formula & symmetry & case & theory & remark & result & observed \\
\hline
ZnNiSb2 & No. 164 & - & r2SCAN meta-GGA & - & density of states N(E) averaged over approximately EF ± 0.2 eV 0.382 states/eV per atom; Fermi-surface average of vF 6.165 10⁵ m/s; Drude ħω_p (rms average over x, y and z) 4.913 eV; ab-plane unscreened plasma frequency 5.138 eV; c-axis Drude plasma frequency 4.428 eV; direction-averaged resistivity scaling figure of merit (ρ0λ) 15.41 10⁻¹⁶ Ω m² & - \\
W4Ag & No. 87 & - & r2SCAN meta-GGA & - & atomic volume 16.2 Å³ per atom & - \\
KNa2Au3SbP & No. 160 & - & WC & doubtful: it includes the strain energy of another functional's geometry & formation energy -0.40 eV atom⁻¹ & - \\
Ta2WMoP4 & No. 187 & - & r2SCAN meta-GGA & - & density of states N(E) averaged over approximately EF ± 0.2 eV 0.438 states/eV per atom & - \\
AgAlS2 & No. 156 & - & GGA-PBEsol & - & atomic volume 17.9 Å³ per atom & volume 18.14 Å³/atom (diffraction) \\
TiRuCu2 & No. 123 & - & HSE06 hybrid DFT & - & density of states N(E) averaged over approximately EF ± 0.2 eV 0.122 states/eV per atom; polycrystalline shear modulus in the Voigt-Reuss-Hill approximation 79.47 GPa; Hill-averaged Young's modulus 208.8 GPa; single-crystal elastic constant C11 262.1 GPa; single-crystal elastic constant C12 208.3 GPa; single-crystal elastic constant C13 122.9 GPa & - \\
CaCuAl & No. 189 & - & HISS & - & density of states N(E) averaged over approximately EF ± 0.2 eV 0.389 states/eV per atom & - \\
hexagonal Al4SiC4 & - & -0.75% biaxial strain in the (0001) plane & r2SCAN meta-GGA & - & energy relative to the unstrained structure 1.954 meV atom⁻¹; mean biaxial stress (tension positive) -3.786 GPa & - \\